Calculated properties

Measurements on CuTlSe2 (I-42d) find a volume of 24.81 Å³/atom (diffraction). According to CHGNet 0.3.0 (machine-learned potential), CuTlSe2 in I-42d has a volume per atom of 26.3 Å³ per atom. According to PET-OMAD-S+D3(BJ) (machine-learned potential), a sheet of 3R-MoSSe in R3m (2 layers) has a cleaving energy of 0.94 J m⁻².